Calculated properties

MgNbFe2 (space group Fm-3m) | HSE06 (remark: doubtful: the cell is unstable against strain in DFT) | longitudinal speed of sound in a polycrystal: 5.338 km/s | transverse speed of sound in a polycrystal: 2.721 km/s | elastic Debye temperature: 359.7 K
BeCd4S5 (space group I-4) | PBEsol | mean electron mass: 0.16 electron masses
Nb2Pt5Al (space group Pmmm) | PBEsol | volume: 15.4 Å³ per atom
Pb2SeS (space group P4/mmm), -1.5% biaxial strain in the (001) plane | PBEsol | energy relative to the unstrained cell: 6.273 meV/atom | mean in-plane stress, positive in tension: -2.530 GPa
UPdGe (space group P-62m) | SevenNet-0 (machine-learned potential) | bulk modulus: 104 GPa
Nb5CuAl4 (space group P4/mmm), +1.6% (110) biaxial strain | r2SCAN | volume: 16.4 Å³ per atom
Cu2Li2MoO4 (space group C2/m) | N12 | computed band gap: 0.00 eV
Pu2O2Se (space group P-3m1) | PBEsol (remark: doubtful) | density of states within about 0.2 eV of the Fermi level: 1.833 states/eV per atom | spin polarisation near the Fermi level: 99.98 %
ordered AlTa0.5Nb0.5O4 (space group Pnc2), 12 GPa | MACE-MPA-0 (machine-learned potential) | volume: 9.9 Å³ per atom
Ti3Si5Ge (space group C2), under uniaxial strain of -0.75% in the [100] direction | HSE06 | volume: 14.1 Å³ per atom
TiPt4S3Se7 (space group P3m1) | rev-vdW-DF2 | volume: 20.3 Å³ per atom
1T-niobium(IV) selenide | LDA | energy of formation: -0.88 eV per atom
ordered Sc0.5In0.25Ga0.25N (space group Ima2), 2.5 GPa | HSE06 | volume: 13.7 Å³ per atom
NbMoAl6 (space group P4/mmm) | LDA (remark: doubtful: it includes the strain energy of another functional's geometry) | energy of formation: -0.36 eV per atom
Ti6ZnSn (space group P4/mmm) | r2SCAN | lattice constant a: 5.778 Å | lattice constant c: 4.065 Å | density: 5.767 g/cm³ | mean distance to the nearest neighbour: 2.843 Å | shortest distance from Ti to its first shell of neighbours: 2.811 Å | longest distance from Ti to its first shell of neighbours: 2.967 Å
Nb2Co2GeGa (space group Pmc21), keeping the Nb2Co2GeSi lattice | SG4 | computed band gap: 0.00 eV
SrNiSn2Ge (space group I4mm) | HISS | elastic constant C33: 122.8 GPa | elastic constant C44: 40.92 GPa | Poisson's ratio (Hill average): 0.267 | longitudinal speed of sound in a polycrystal: 4.299 km/s | transverse speed of sound in a polycrystal: 2.422 km/s | elastic Debye temperature: 285.7 K
H6VO3F3 (space group R3m), 6 GPa | LDA+U (remark: doubtful) | mean electron mass: 7.18 electron masses
wurtzite cadmium monosulfide | PBEsol | volume: 24.8 Å³ per atom [expt.: volume 25.12 Å³/atom (diffraction)]
Ni5In3 (space group Cmmm), +0.8% (010) biaxial strain | r2SCAN | volume: 14.0 Å³ per atom
Y3ScIn4O12 (space group Pm) | r2SCANh | computed band gap: 4.26 eV
Sr2Pd3ZnGe4 (space group P-4m2), under uniaxial strain of -0.5% in the [001] direction | HSE06 | volume: 19.9 Å³ per atom
BaCu2TiS4 (space group I222), 1.5 GPa | sX-LDA | computed smallest direct gap: 1.734 eV
NaBaTiBiO6 (space group F-43m) | mBJ | mean electron mass: 0.33 electron masses